Simulation summary

In3P2As (C222) / GFN1-xTB (tight binding) / G_Hill 21.04 GPa / isotropic Young's modulus in the Voigt–Reuss–Hill (VRH) scheme 56.74 GPa / highest Γ-point phonon frequency of the simulation cell 337.2 cm^-1 / ΔE relative to the I-4m2 configuration -3.856 meV per atom
HfZrCl8 (P-1), -2.4% biaxial strain in the (100) plane / PBE+D3(BJ) / length of lattice vector a 6.457 Å / lattice constant b 7.219 Å / length of lattice vector c 11.68 Å / calculated density 3.420 g/cm3 / ⟨d_NN⟩ 2.385 Å / minimum first-shell distance around Cl 2.308 Å
Co5Ag2Cu (P3m1) / MACE-MPA-0 (machine-learned potential) / average volume per atom 13.0 Å³/atom
GeSn2S3Se3 (Cm) / rev-vdW-DF2 / CBM effective mass 0.32 m0
cubic BaTiO3 (Pm-3m), at 4 GPa / PBEsol / G_Hill 124.3 GPa / isotropic Young's modulus in the Voigt–Reuss–Hill (VRH) scheme 308.3 GPa / C12 121.5 GPa / C44 130.8 GPa / VRH Poisson's ratio 0.241; vs experiment: BaTiO3 (P4mm) at ambient pressure: shear modulus = 38 GPa (ceramic, 298 K, about 99% dense, ultrasonic), Poisson's ratio = 0.34 (296 K); BaTiO3 (cubic, Pm-3m) at ambient pressure: Young's modulus = 120 GPa (ceramic, above Tc), C12 = 140 GPa, C44 = 119 GPa
ZnSiO3 (R32), +1.5% uniaxial strain along [11-20] / rigid-ion Morse (force field) / ΔE vs. the undeformed cell 1.331 meV per atom / uniaxial tensile stress (negative in compression) 3.071 GPa
ScCo4Al8 (I4/mmm), -1.6% biaxial strain in the (110) plane / LDA / density of electronic states g(E) within roughly 0.4 eV on either side of the Fermi level 0.655 states/eV per atom
Ru7Rh2Pt5 (P3m1) / r2SCAN / average volume per atom 14.2 Å³/atom
Cs2Sn2Cl3Br3 (P4mm), +0.8% biaxial strain in the (110) plane / PBEsol / direction-averaged hole mass m_h (harmonic mean) 0.181 m0 / mean in-plane stress σ_∥ (positive = tensile) 0.230 GPa
MoS2, sheet / r2SCAN / calculated band gap 1.66 eV
Ru2NiCu2 (Immm) / PBEsol / average volume per atom 12.1 Å³/atom
AlB3As4 (Imm2) / r2SCAN (remark: doubtful) / density of electronic states g(E) within roughly 0.2 eV on either side of the Fermi level 0.042 states/eV per atom
Th2Ge (I4/mcm) / r²SCAN+SOC / density of electronic states g(E) within roughly 0.2 eV on either side of the Fermi level 0.642 states/eV per atom
SiS2 (P2_1/c), +1% biaxial strain in the (100) plane / PBE+D3(BJ) (remark: without LO-TO splitting) / ω_max(Γ) 589 cm^-1; vs experiment: unstrained SiS2 (bulk chain structure of edge-sharing tetrahedra, Ibam): highest zone-centre phonon = 630 cm⁻¹ (Raman)
CaCdAsBr (Pmm2) / LDA (remark: doubtful) / direction-averaged hole mass m_h (harmonic mean) 1.664 m0
Fe2PI (P-6m2) / HSEsol / total magnetic moment per atom 1.81 μB per atom
Pb2STe (R-3m) / SCAN / average volume per atom 30.1 Å³/atom
β1-K2ThF6 / LDA / average volume per atom 14.7 Å³/atom
Cd5SeTe4 (R3m), -1.2% biaxial strain in the (0001) plane / optB88-vdW / calculated band gap 0.36 eV; vs experiment: unstrained Cd5SeTe4 (alloy, F-43m): band gap = 1.43 eV (photoluminescence)
LiSbS2 (R-3m) / r²SCAN+D3(BJ) / E_f -0.82 eV/atom
Sc3In2N5 (R-3m) / r2SCAN / average volume per atom 11.9 Å³/atom
Ge2SiN4 (P2_1/m), -2% uniaxial strain along [100] / PBEsol / ΔE vs. the undeformed cell 3.442 meV per atom / uniaxial tensile stress (negative in compression) -4.290 GPa
InAg3O2 (R-3m), at 7.5 GPa / PBEsol / length of lattice vector a 5.826 Å / length of lattice vector c 10.10 Å / calculated density 7.891 g/cm3 / ⟨d_NN⟩ 2.080 Å
TaMoSe4, 2D sheet, +2.4% biaxial strain in its plane / PBEsol / calculated band gap 0.00 eV
Ti2N2S (Cmc2_1) / PBE / CBM effective mass 0.97 m0
Sn3SiGe4 (P3m1), +3% uniaxial strain along [0001] / PBE / average volume per atom 28.3 Å³/atom
InGaN2 (Cm), +0.5% uniaxial strain along [001] / PBEsol / length of lattice vector a 12.35 Å / lattice constant b 3.340 Å / length of lattice vector c 8.051 Å / calculated density 6.607 g/cm3 / ⟨d_NN⟩ 2.011 Å / minimum first-shell distance around Ga 1.915 Å
Al4PAs3 (Pmm2), +2.25% biaxial strain in the (001) plane / GFN1-xTB (tight binding) / average volume per atom 21.9 Å³/atom
InGe2SbS5, 2D sheet / BLYP (remark: doubtful: it includes the strain energy of another functional's geometry) / E_f -0.23 eV/atom
Sr2ScTaO6 (Pmm2) / PBEsol / calculated minimum direct band gap 1.707 eV
KScHf2O6 (P4/mmm) / PBEsol (remark: doubtful) / CBM effective mass 0.88 m0
defect chalcopyrite ZnGa2S4, +1% uniaxial strain along [100], other dimensions held / PBEsol / direction-averaged hole mass m_h (harmonic mean) 0.568 m0 / ΔE vs. the undeformed cell 0.295 meV per atom / uniaxial tensile stress (negative in compression) 0.704 GPa